DFT results

We ran PBEsol on Li8VO6 in R-3 (remark: doubtful: the average over energy may be far from the value at the Fermi level itself, and can even change the other way) and found that its density of electronic states g(E) within roughly 0.4 eV on either side of the Fermi level is 0.241 states/eV per atom.
Experiment gives Fe4Sr4O11 (Cmmm) an ordered moment of 3.55 μB (orthorhombic oxygen-vacancy-ordered perovskite, powder, for Fe, neutron diffraction). When Fe4Sr4O11 in Cmmm is calculated with rev-vdW-DF2+U, the density of electronic states g(E) within roughly 0.4 eV on either side of the Fermi level is 0.085 states/eV per atom, the spin polarisation in the vicinity of the Fermi level is 82.55 % and the maximum atom-resolved spin moment is 4.144 μB.